Calculated properties

| Compound | Symmetry | System | Theory | Remark | Result | observed |
|---|---|---|---|---|---|---|
| O'3-NaNiO2 | - | - | MACE-MPA-0 (machine-learned potential) | - | frequency of the lowest Γ-point optical mode (negative values denote imaginary frequencies) 162.9 cm^-1 | - |
| AlN6Sc2Y3 | Cm | - | r2SCAN | - | CBM effective mass 0.25 m₀ | - |
| Fe2PdPt | Pmmm | on the lattice of Fe2PtNi | RPBE | - | electronic DOS in a window of about ±0.2 eV centered on the Fermi energy 0.622 states/eV per atom; mean Fermi velocity ⟨vF⟩ 4.571 10⁵ m/s; DOS spin polarization near EF -49.94 %; largest on-site spin moment 2.907 Bohr magnetons | - |
| ordered InTe0.5Se0.5 | P63mc | - | LDA | - | C44 7.82 GPa; Poisson's ratio (Voigt–Reuss–Hill average) 0.286 | - |
| NiAs-type NbS | - | - | r2SCAN | doubtful: it relaxed to a cell whose proportions differ from the given one's by over 8% | electronic DOS in a window of about ±0.2 eV centered on the Fermi energy 1.008 states/eV per atom; mean Fermi velocity ⟨vF⟩ 3.609 10⁵ m/s | - |
| sulvanite Cu3NbS4 | P-43m | - | r2SCAN | - | calculated smallest valence-to-conduction band gap at the same k-point 2.273 eV | - |
| AgP2Se6V | C2 | - | rSCAN | - | largest on-site spin moment 1.936 Bohr magnetons | - |
| AlLiP3Ta | Ama2 | - | r2SCAN | doubtful: it relaxed to a cell whose proportions differ from the given one's by over 8% | electronic DOS in a window of about ±0.4 eV centered on the Fermi energy 0.185 states/eV per atom | - |
| ordered Si0.5Ge0.5S2 | P21 | - | PBE+D3 | doubtful: it includes the strain energy of another functional's geometry | heat of formation -0.46 eV/atom | - |
| ordered VSe0.5S0.5 | Pmmn | +1.6% biaxial strain in the (010) plane | PET-OMAD-S (machine-learned potential) | - | total energy per atom referenced to zero strain 4.687 meV atom⁻¹; mean in-plane stress σ∥ (positive = tensile) 3.199 GPa | - |
| NaScMn4As4 | C2/m | - | PBEsol | - | minimum distance from As to its nearest neighbors 2.336 Å; maximum distance from As to its first-shell neighbors 3.005 Å | - |
| CoMnNiPd | Pmm2 | - | LDA | - | magnetic moment 1.45 Bohr magnetons per atom | - |
| Cl3GeI3Tl2 | R3m | - | rev-vdW-DF2 | - | a 7.603 Å; c 17.54 Å; density 5.495 g/cm^3; mean nearest-neighbour distance 2.737 Å; minimum distance from Ge to its nearest neighbors 2.335 Å; maximum distance from Ge to its first-shell neighbors 2.335 Å | - |
| Ba2HfO6Pb | P4/mmm | - | PW91 | doubtful | harmonic mean of the directional hole effective masses 1.092 m₀ | - |
| NiPtRu2 | P2/m | at 12 GPa | optB88-vdW | - | electronic DOS in a window of about ±0.2 eV centered on the Fermi energy 1.486 states/eV per atom; mean Fermi velocity ⟨vF⟩ 3.145 10⁵ m/s | - |
| AlC2V | P3m1 | -1% biaxial strain in the (0001) plane | PBEsol | - | electronic DOS in a window of about ±0.2 eV centered on the Fermi energy 0.262 states/eV per atom; total energy per atom referenced to zero strain 3.162 meV atom⁻¹; mean in-plane stress σ∥ (positive = tensile) -4.912 GPa | - |
| Mn3O6Te | R-3 | - | PBEsol | not the ground state | a 8.825 Å; c 10.69 Å; density 5.366 g/cm^3; mean nearest-neighbour distance 1.994 Å | a = 8.868, c = 10.673 Å (trigonal corundum-related, Mg3TeO6 type, 300 K, powder diffraction), density = 5.31 g/cm³ (Mg3TeO6 type, X-ray density) |
| As6B3Ga2Sc | P3m1 | - | PBEsol | - | calculated energy gap 0.00 eV | - |
| ordered GeS0.25Te0.75 | Pm | +1% uniaxial strain along [001] | HSE06 | - | calculated energy gap 0.64 eV | - |
| C2CrTi | R-3m | - | PET-OMat-S (machine-learned potential) | - | heat of formation -0.37 eV/atom | - |
| AlCo | R-3m | - | PBE | doubtful: it includes the strain energy of another functional's geometry | E − E(Cm) 124.0 meV atom⁻¹ | - |
| Fe2NiPt | P2/m | +1.5% biaxial strain in the (001) plane | PBE | - | electronic DOS in a window of about ±0.2 eV centered on the Fermi energy 0.952 states/eV per atom; mean Fermi velocity ⟨vF⟩ 2.946 10⁵ m/s; DOS spin polarization near EF -63.31 %; largest on-site spin moment 2.839 Bohr magnetons; total energy per atom referenced to zero strain 6.583 meV atom⁻¹; mean in-plane stress σ∥ (positive = tensile) 5.245 GPa | - |
| CrF6KMg | Imma | - | r2SCAN | - | magnetic moment 0.33 Bohr magnetons per atom | - |
| ordered NiIn1.25Ga0.75 | P-43m | on the lattice of Pt4In5Ga3 | r2SCAN | - | calculated energy gap 0.00 eV | - |
| HfPtSi | F-43m | on the lattice of HfNiSi | SevenNet-l3i5 (machine-learned potential) | - | frequency of the lowest Γ-point optical mode (negative values denote imaginary frequencies) 223.1 cm^-1 | - |
| ilmenite NaNbO3 | - | -2% uniaxial strain along [11-20] | PET-OMat-S (machine-learned potential) | - | total energy per atom referenced to zero strain 2.244 meV atom⁻¹; σ (uniaxial, tension positive) -2.600 GPa | - |
| ordered Sc0.5Al0.5N | C2/m | -1.6% biaxial strain in the (010) plane | vdW-DF-cx | - | CBM effective mass 0.33 m₀ | - |
| HfN | P-6m2 | at 5 GPa | r2SCAN | - | electronic DOS in a window of about ±0.2 eV centered on the Fermi energy 0.730 states/eV per atom | - |
| HfS3SeSn | P3m1 | +2.4% uniaxial strain along [1-100], other dimensions held | GW (G0W0 from LDA) | - | calculated energy gap 1.04 eV | - |
| cubic perovskite GeO3Pb | - | - | vdW-DF2 | - | arithmetic mean of the Voigt and Reuss shear moduli 78.45 GPa; Hill-averaged Young's modulus 191.1 GPa; C11 182.3 GPa; C12 78.37 GPa; C44 103.4 GPa; Poisson's ratio (Voigt–Reuss–Hill average) 0.218 | - |
| 3R-InSe | - | at 1.5 GPa | PBE+D3(BJ) | without LO-TO splitting | ω_max(Γ) 230 cm^-1 | InSe (gamma (layered), R3m) at ambient pressure: highest zone-centre phonon = 227 cm⁻¹ (Raman) |
| BrCs2I5Sn | I4mm | - | r2SCAN+D3(BJ)-ATM | - | V/N 43.3 Å³ per atom | - |